Simulation summary

formula, space group, case, theory, result, measured
TaNbInSi, P-3m1, -, MGGAC, "near-Fermi-level density of states (DOS, window half-width ≈ 0.2 eV) 0.573 states/eV per atom", -
tetragonal Bi2O2Se, "I4/mmm, No. 139", -0.75% uniaxial strain along [100], r²SCAN, direction-averaged hole mass mh (harmonic mean) 0.508 m₀; strain energy 0.405 meV per atom; uniaxial tensile stress (negative in compression) -0.947 GPa, "unstrained Bi2O2Se (I4/mmm): hole mass = 0.3 m_e (single crystal, transverse, ARPES)"